Computed values

- BaZn₂Bi₂ in P-3m1, no. 164, In replacing Zn (InZn), substitution level 1/12: BEEF-vdW average DOS within approximately ±0.4 eV of the Fermi level 0.176 states/eV per atom
- B19 TiPt in Pmma: DFT (PBEsol) average DOS within approximately ±0.4 eV of the Fermi level 1.009 states/eV per atom
- CsCl-type TiRu: TPSS average DOS within approximately ±0.4 eV of the Fermi level 0.287 states/eV per atom
- PrAlH6 in R-3m, (11-20) surface, 9.4 Å film: HSE03 net magnetization 0.25 Bohr magnetons per atom
- ordered Cd₀.₅Zn₀.₅O in Cmc2₁, no. 36: MACE-MPA-0 (machine-learned potential) formation energy from the elements -1.31 eV/atom
- In₄PAsSb₂ in P3m1, no. 156, (11-20) facet, 8.8 Å thick film: r²SCAN+rVV10 calculated minimum direct band gap 1.284 eV
- Sr₂Mn₄SiGe₃ in Amm2, no. 38: DFT (PBEsol) (remark: doubtful: it relaxed to a cell whose proportions differ from the given one's by over 8%) bulk elastic modulus 79 GPa
- BaZn₂AlGe in I4mm, no. 107, (100) facet, 8.9 Å thick film: DFT-LDA average DOS within approximately ±0.2 eV of the Fermi level 0.467 states/eV per atom
- LaScPd2Ga2, (10-10) film, about 12 Å thick: HISS average DOS within approximately ±0.2 eV of the Fermi level 0.517 states/eV per atom
- zincblende BeO, N replacing O (NO), substitution level 1/27: DD-RSH-CAM calculated widest DOS gap near the Fermi level EF 5.779 eV, calculated highest occupied to lowest unoccupied eigenvalue gap 3.561 eV, net spin magnetization integrated over the cell 1 Bohr magnetons, largest atomic spin magnetic moment 0.559 Bohr magnetons; vs experimental value: undoped BeO (wurtzite, P63mc): band gap = 10.6 eV
- YClBr₂ in C2/m, no. 12: HSE06+D3(BJ) calculated minimum direct band gap 5.095 eV
- Ti₂W₂C₃ in C2/m, no. 12, (110) facet, 8.7 Å thick film: DFT-LDA (remark: doubtful: it includes the strain energy of another functional's geometry) surface energy γ 3.43 J/m²
- PtInF₆ in P-1, no. 2, neutral vacant F site (VF) (site 2 of 3), 32-atom supercell: DFT (r2SCAN) (remark: doubtful: the average over energy may be far from the value at the Fermi level itself, and can even change the other way) average DOS within approximately ±0.4 eV of the Fermi level 0.197 states/eV per atom
- Co₂PtNi₃Al₆, (100)-oriented slab, ~12 Å thick ({102} of the parent tetragonal lattice), outermost Co replaced by Cu: HSE12 net magnetization 0.14 Bohr magnetons per atom
- Ti₃Pd₅ in P4/mmm, no. 123, Cd replacing Ti (CdTi) (next to 9 Pd and 5 Ti), with 16.7% cadmium: r²SCAN+SOC average DOS within approximately ±0.4 eV of the Fermi level 0.640 states/eV per atom
- MgLaIrGe₂, (100)-oriented slab, ~12 Å thick: hybrid DFT (HSE06) work function 3.58 eV
- CsAgTeCl₆ in P312, no. 149, (11-20) facet, 10.4 Å thick film: HISS E_vac − E_CBM 4.23 eV
- WVS2Te2 in P-6m2: rev-vdW-DF2 average DOS within approximately ±0.4 eV of the Fermi level 0.642 states/eV per atom, spin polarisation near the Fermi level -12.38 %, largest atomic spin magnetic moment 0.492 Bohr magnetons
- HfZr₄CN₄ in I4mm, no. 107, Ti replacing Zr (TiZr) (site 3 of 4), substitution level 1/20: hybrid DFT (HSE06) energy of substitution 0.48 eV
- FrICl₂ in R-3m, no. 166: DFT (r2SCAN) lattice constant a 6.451 Å, c 12.52 Å
- FeZrAs₂ in P4/nmm, no. 129, neutral interstitial As (Asᵢ), 32-atom supercell: DFT (r2SCAN) largest displacement of a host atom 1.131 Å
- V3WMo4 in P4/mmm, neutral V vacancy (site 2 of 3), 32-atom cell, from the pure elements: hybrid DFT (HSE06) (remark: doubtful: it includes the strain energy of another functional's geometry) formation energy 4.66 eV
- Ge₂Si₅C in P3m1, no. 156, In replacing Si (InSi) (site 3 of 5), substitution level 1/20: DFT (PBEsol) lattice constant a 3.712 Å, c 12.48 Å, average distance from the dopant site to its 4 nearest neighbors 2.520 Å, change in cell volume per atom 1.371 %
- K₄AuBr₂Cl in P2/m, no. 10: DFT (r2SCAN) average bond length from K to its 6 closest atoms 3.275 Å
- BeZnTe₂ in P-4m2, no. 115, neutral vacant Be site (VBe), 32-atom supercell: DFT (r2SCAN) (remark: doubtful: the moment doesn't fit the electron count, so bands are partly filled on this k-mesh) net spin magnetization integrated over the cell 0.889 Bohr magnetons, largest atomic spin magnetic moment 0.074 Bohr magnetons
- HfZr₅In₆ in Immm, no. 71: DFT (r2SCAN) average DOS within approximately ±0.4 eV of the Fermi level 0.603 states/eV per atom
- Rb₂N₃I in P4/mbm, no. 127, Se replacing N (SeN) (5-fold site), substitution level 1/12: WC net spin magnetization integrated over the cell 1 Bohr magnetons, largest atomic spin magnetic moment 0.402 Bohr magnetons
- Zn₆S₅Se in P31m, no. 157, (10-10) facet, 11.4 Å thick film: DFT (PBEsol) calculated minimum direct band gap 2.409 eV
- Ag₂AlBS₄ in C2, no. 5: DFT (r2SCAN) median photon energy of the optical transitions 6.488 eV
- LaIr₄Ge₆, (001)-oriented slab, thickness ≈ 9 Å, indices referred to the ordered cell, Pb substituted for the outermost Ge: DFT (r2SCAN) calculated band gap Eg 0.00 eV
- BaCaSi in Pnma, no. 62: hybrid DFT (HSE06) calculated band gap Eg 0.70 eV
- ordered Sn₀.₁₈₇₅Ge₀.₄₃₇₅Si₀.₃₇₅ in R3m, no. 160: DFT-LDA calculated highest occupied to lowest unoccupied eigenvalue gap 0.000 eV